orthorhombic KAlO₂ (space group Pna2₁, orthorhombic) by DFT (PBEsol) → average volume per atom 14.5 Å³ per atom [measured: KAlO2 (Pbca): volume 14.35 Å³/atom (300 K, diffraction)]
monoclinic Nb₁₀SnPb (space group C2/m, monoclinic) by BEEF-vdW → density of states within about 0.4 eV of the Fermi energy 0.867 states/eV per atom
monoclinic LaLuNb₂O₈ (space group Cm, monoclinic), -2% biaxial strain in the (001) plane by DFT (PBEsol) → lowest optical-branch frequency at the BZ center (negative for an imaginary mode) 69.96 cm⁻¹, mean electronic dielectric constant ε∞ 5.324, n∞ (orientational average) 2.307
tetragonal Sc₂Sb (space group P4/nmm, tetragonal) by DFT-LDA → density of states within about 0.4 eV of the Fermi energy 0.900 states/eV per atom
trigonal Ti₆N (space group P-31m, trigonal) by DFT (PBEsol) (remark: doubtful) → bulk resistivity at room temperature 116.6 micro-ohm cm
rhombohedral Y₂Ir₃Zn (space group R-3m, rhombohedral) by DFT (r2SCAN) → density of states within about 0.2 eV of the Fermi energy 0.632 states/eV per atom, unscreened plasma energy averaged over polarisation directions 3.761 eV, ħω_p,ab 3.541 eV, ħω_p,c 4.165 eV, orientation-averaged ρλ product 14.47 10⁻¹⁶ Ω m², in-plane ρλ product 15.08 10⁻¹⁶ Ω m²
CdPb3S3Se (space group R3m) by DFT (r2SCAN) (remark: without LO-TO splitting) → highest Γ-point phonon frequency 242 cm⁻¹
rhombohedral NaPSe₂ (space group R-3m, rhombohedral) by hybrid DFT (HSE06) → calculated direct band gap 1.478 eV
TiCo4Ag3 (space group I4/mmm) by DFT-LDA → calculated bandgap energy 0.00 eV
Ca2La2Ru (space group P4/mmm) by PET-OMat-S (machine-learned potential) → Voigt–Reuss–Hill shear modulus 14.95 GPa, E_VRH 39.32 GPa, c11 57.60 GPa, c12 38.82 GPa, c13 19.20 GPa, c33 53.87 GPa
rhombohedral Ca₂Rh₃P (space group R-3m, rhombohedral) by DFT (PBEsol) → average volume per atom 16.3 Å³ per atom
Ga5N2As3 (space group R3m), at 6 GPa by DFT (PBEsol) (remark: without LO-TO splitting) → highest Γ-point phonon frequency 628 cm⁻¹
orthorhombic IrAl₂ (space group Immm, orthorhombic) by DFT-LDA → formation energy -0.77 eV per atom
rhombohedral CaZrF₆ (space group R-3, rhombohedral) by DFT-LDA (remark: doubtful: the cells may differ in a second way, such as a distortion that only some of them made, so their differences needn't come from the stated change) → calculated bandgap energy 7.19 eV
tetragonal MgMnCo₂ (space group P4/mmm, tetragonal) by PET-OMat-S (machine-learned potential) (remark: without LO-TO splitting) → highest Γ-point phonon frequency 302 cm⁻¹
hexagonal YHAt₂ (space group P6₃/mmc, hexagonal) by HSE06+D3 → average volume per atom 28.6 Å³ per atom